Computed values

crystal	space group	case	expt.	theory	result
RbFeO2	P6322	-	RbFeO2 (Pbca): ordered moment = 3.925 μB (for Fe, neutron powder diffraction)	r2SCAN+U	maximum local magnetic moment 3.65 Bohr magnetons; J<sub>s</sub> 0.00 T; energy of the lowest non-ferromagnetic order relative to the ferromagnetic state -351 meV per magnetic atom
BaPrCuTe<sub>3</sub>	No. 63	-	-	DFT-PBE	V/N 33 Å³ per atom
MgBeN	No. 166	-	-	r2SCAN+rVV10	calculated VBM–CBM gap 0.0 eV
Li2La2Ti3O10	I4/mmm	-	-	DFT-r2SCAN	ΔE<sub>f</sub> -3.4 eV/atom
MnRhAs	No. 189	-	-	r2SCAN+rVV10	ΔE<sub>f</sub> -0.5 eV/atom
TiSBr	No. 216	double counting: following, kelvin: 600	-	PBEsol+DMFT at 600 K, paramagnetic	DMFT gap in the paramagnetic phase 0.0 eV; DMFT mass enhancement 1.5; γ per formula unit (DMFT) 14.8 mJ/(mol K²); max. long-lived local moment m<sub>z</sub> (DMFT, PM phase) 0.4 Bohr magnetons; largest equal-time local moment ⟨m_z²⟩^(1/2) from dynamical mean-field theory (DMFT) 1.53 Bohr magnetons
NaLi<sub>2</sub>AlF<sub>6</sub>	No. 86	-	-	an optimally tuned hybrid	calculated VBM–CBM gap 14.1 eV
ScCr<sub>3</sub>S<sub>6</sub>	No. 148	-	-	r2SCAN+rVV10	maximum local magnetic moment 2.66 Bohr magnetons; J<sub>s</sub> 0.00 T; energy of the lowest non-ferromagnetic order relative to the ferromagnetic state -6.5 meV per magnetic atom